Simulation summary

## Y2Sc3(110) surface (I4/mmm), 9.5 Å thick film
HSE06 hybrid DFT results
density of states within about 0.2 eV of the Fermi level: 1.557 states/eV per atom

## TaMoN (P4/nmm), (101) surface, 11.4 Å film
HSE06 hybrid DFT results
remark: doubtful
density of states within about 0.2 eV of the Fermi level: 0.368 states/eV per atom

## TaRh(001) surface (P4/nmm), 17.9 Å thick film
GGA-PBEsol results
density of states within about 0.2 eV of the Fermi level: 1.014 states/eV per atom

## Y3PtAl3Ge2(10-10) surface (P-62m), 6.0 Å thick film
HSE06 hybrid DFT results
density of states within about 0.2 eV of the Fermi level: 0.252 states/eV per atom

## Ti5Rh4Pd(101) surface (P4/mmm), 11.5 Å thick film
HISS results
density of states within about 0.2 eV of the Fermi level: 0.477 states/eV per atom

## La4RhPd (P4/mcc), (101) surface, 9.5 Å film
WC results
density of states within about 0.2 eV of the Fermi level: 1.076 states/eV per atom

## V3Mn (Fm-3m), (110) surface, 8.2 Å film
BLYP results
density of states within about 0.2 eV of the Fermi level: 1.126 states/eV per atom

## Ag2Cu5 (I4/mmm)
HSE12s results
density of states within about 0.2 eV of the Fermi level: 0.233 states/eV per atom

## BaTiBi3 (P63/mmc)
r2SCAN meta-GGA results
density of states within about 0.2 eV of the Fermi level: 0.521 states/eV per atom

## Ti2Mo3 (R-3m)
r2SCAN meta-GGA results
density of states within about 0.2 eV of the Fermi level: 0.949 states/eV per atom

## SrLa5Ag6, (010) thin film, approximately 8 Å thick, {110} in cubic notation
HSE06 hybrid DFT results
remark: doubtful
density of states within about 0.2 eV of the Fermi level: 0.813 states/eV per atom

## TiPd2Au4(100) surface (C2/m), 9.0 Å thick film
GGA-PBEsol results
density of states within about 0.2 eV of the Fermi level: 0.640 states/eV per atom

## hexagonal close-packed Ni
GGA-PBEsol results
density of states within about 0.2 eV of the Fermi level: 1.973 states/eV per atom
mean Fermi velocity: 2.011 10⁵ m/s
spin polarisation near the Fermi level: -83.49 %
largest spin moment on one atom: 0.683 μB
experiment: Ni (Fm-3m): ordered moment = 0.6 μB (for Ni, reduced to saturation at 0 K)

## Y3AgZn2(101) surface (P4/mmm), 10.1 Å thick film
r²SCAN+D3(BJ)-ATM results
density of states within about 0.2 eV of the Fermi level: 0.905 states/eV per atom

## Ca2Al3(100) surface (Fdd2), 10.1 Å thick film
TASK results
density of states within about 0.2 eV of the Fermi level: 0.555 states/eV per atom

## CaZn3Ge2(100) surface (C2/m), 7.2 Å thick film
r2SCAN meta-GGA results
density of states within about 0.2 eV of the Fermi level: 0.262 states/eV per atom

## PdAu4Ag3(100) surface (I4/mmm), 8.1 Å thick film
r²SCAN+SOC results
density of states within about 0.2 eV of the Fermi level: 0.291 states/eV per atom

## Cu3Al (P63/mmc)
GGA-PBEsol results
density of states within about 0.2 eV of the Fermi level: 0.309 states/eV per atom

## Ba3In2Bi4 (C2/m)
optPBE-vdW results
density of states within about 0.2 eV of the Fermi level: 0.207 states/eV per atom

## TaNb2W2Mo (Cmmm)
GGA-PBEsol results
density of states within about 0.2 eV of the Fermi level: 0.671 states/eV per atom
shear modulus (Hill average): 86.80 GPa
Young's modulus (Hill average): 233.2 GPa
Poisson's ratio (Hill average): 0.343
longitudinal speed of sound in a polycrystal: 5.095 km/s
transverse speed of sound in a polycrystal: 2.488 km/s

## CrRu3(001) surface (Pmmn), 13.8 Å thick film
optB88-vdW results
density of states within about 0.2 eV of the Fermi level: 0.974 states/eV per atom

## Y6RuRh5(010) surface (Cmmm), 7.2 Å thick film
HSE06 hybrid DFT results
density of states within about 0.2 eV of the Fermi level: 0.484 states/eV per atom

## La3Bi2Se, (10-10) thin film, about 12 Å thick, orientation given in the ordered crystal's axes, with molybdenum in place of the outermost bismuth
optPBE-vdW results
density of states within about 0.2 eV of the Fermi level: 0.797 states/eV per atom
spin polarisation near the Fermi level: -13.90 %
largest spin moment on one atom: 0.657 μB

## MnFe3(100) surface (I4/mmm), 6.9 Å thick film
HSE06 hybrid DFT results
density of states within about 0.2 eV of the Fermi level: 0.343 states/eV per atom
spin polarisation near the Fermi level: -35.13 %
largest spin moment on one atom: 4.031 μB

## Ba2Au(110) surface (Fd-3m), 11.6 Å thick film
v2-sregTM results
density of states within about 0.2 eV of the Fermi level: 0.833 states/eV per atom

## Au2Cu2SnSb(100) surface (I4mm), 6.2 Å thick film
HSE06 hybrid DFT results
remark: doubtful
density of states within about 0.2 eV of the Fermi level: 0.294 states/eV per atom

## Sc3Rh(110) surface (Pnma), 7.8 Å thick film
SG4 results
density of states within about 0.2 eV of the Fermi level: 1.460 states/eV per atom

## GaGe2Sb(110) surface (I-42d), 10.4 Å thick film
DFT-LDA results
density of states within about 0.2 eV of the Fermi level: 0.162 states/eV per atom

## Ti7Rh (Immm), (100) surface, 6.1 Å film
HISS results
density of states within about 0.2 eV of the Fermi level: 0.710 states/eV per atom

## NiCuAl2 (Fm-3m), (110) surface, 10.3 Å film
DFT-LDA results
remark: doubtful
density of states within about 0.2 eV of the Fermi level: 0.335 states/eV per atom

## LaNi2In (P63/mmc)
r2SCAN meta-GGA results
density of states within about 0.2 eV of the Fermi level: 0.673 states/eV per atom

## Sc3PdAl3Si2(10-10) surface (P-62m), 5.7 Å thick film
WC results
density of states within about 0.2 eV of the Fermi level: 0.415 states/eV per atom